Calculated properties

monoclinic cesium rubidium oxide Cs3RbO4 [C2] was studied in MACE-MPA-0 (machine-learned potential), where its cell volume per atom equals 27 Å³/atom.
Within hybrid DFT (HSE06), tetragonal cobalt aluminum germanide CoAlGe [P4/nmm] is found to have a total magnetic moment per atom of 0.2 Bohr magnetons per atom.
Within PET-OMAD-S (machine-learned potential), tetragonal Ba-Ni-Sn compound BaNiSn3 [I4mm] (+2% biaxial strain parallel to (001)) (remark: without LO-TO splitting) is found to have a highest-frequency Γ mode without LO–TO splitting of 200 cm^-1.
PtPbS [Pca21] was studied in DFT-PBEsol, where its Debye temperature derived from elastic moduli equals 256.7 K.
cubic La-Sc-Zn compound LaScZn2 [Fm-3m] was studied in vdW-DF3-opt1, where its avg. Fermi velocity vF equals 2.592 10⁵ m/s.
Within rVV10, trigonal AlPGeS [P3m1] (at the lattice parameters of AlPSiS) is found to have a computed E_gap of 0.8 eV.
cubic Pt-Cu-Al compound PtCuAl2 [Fm-3m] was studied in GAM, where its frequency of the lowest Γ-point optical mode (negative values denote imaginary frequencies) equals 131.0 cm^-1.
orthorhombic KLi2SbSe2S2 [Fmm2] was studied in DFT (r2SCAN), where its mean high-frequency relative permittivity equals 4.476 and its n∞ (orientational average) equals 2.116.
orthorhombic thallium copper hafnium selenide TlCuHfSe3 [Cmcm] was studied in DFT-PBEsol, where its heat of formation equals -0.8 eV/atom.
Within rVV10, tetragonal titanium selenide Ti3Se2 [I4/mmm] is found to have an elastic constant C33 of 56.48 GPa, an elastic constant C44 of 17.23 GPa and a Poisson's ratio (Voigt–Reuss–Hill average) of 0.234.
Within OFR2, trigonal BaSi2 (under uniaxial strain of -2.4% in the [0001] direction) is found to have a cell volume per atom of 25 Å³/atom. Experiment gives unstrained BaSi2 (P-3m1) a volume of 25.20 Å³/atom (diffraction).
orthorhombic Ga2AlN2P [Imm2] was studied in PET-MAD-S 1.6 (machine-learned potential), where its cell volume per atom equals 14 Å³/atom.